crystal; symmetry; system; functional; remark; result; experimental value
HfCuSiAs; P4/nmm; +2.25% shear deformation between [001] and [100]; SCAN; -; N(E) within ~0.2 eV of EF 0.163 states/eV per atom; -
Hf5Zn2Al; I4/mmm; -; r2SCAN+SOC; doubtful: it includes the strain energy of another functional's geometry; heat of formation -0.22 eV per atom; -
H2CdF4; C2/m; at 7.5 GPa; GGA-PBEsol; -; "unit cell dimension a 9.155 Å; cell parameter along the b axis 3.791 Å; c 3.748 Å; crystallographic density Dx 4.913 g/cm^3; ⟨dNN⟩ 1.294 Å; shortest center-to-vertex distance in the Cd coordination polyhedron 2.249 Å"; -
Ag2CdSiSe2Te2; Pc; -; PET-OMat-S (machine-learned potential); -; mean atomic volume 29.3 Å³ per atom; -
InSe; C2/m; uniaxially strained by +2% along [100], zero transverse strain; HSE06+D3; -; "calculated Eg^dir 1.978 eV; energy difference ΔE with respect to the unstrained lattice 3.523 meV per atom; uniaxial stress (tension positive) 2.002 GPa"; unstrained InSe (rhombohedral, R3m): smallest direct gap 1.35 eV
MgS; F-43m; -; r²SCAN; -; mean atomic volume 22.7 Å³ per atom; MgS (Fm-3m): volume 17.61 Å³/atom (diffraction)
Ni4BPb; P4/mmm; -; PET-OMat-S (machine-learned potential); -; incompressibility 137 GPa; -
RuCuC5N6O; I4mm; -; HSE; -; "strong-absorption onset (α = 10 μm⁻¹) 4.402 eV; optical reflectance for 589 nm light 6.308 %; real refractive index (589 nm) 1.671; optical extinction coefficient at a wavelength of 589 nm 0.000; real refractive index (193 nm) 1.799; optical extinction coefficient at a wavelength of 193 nm 0.112"; -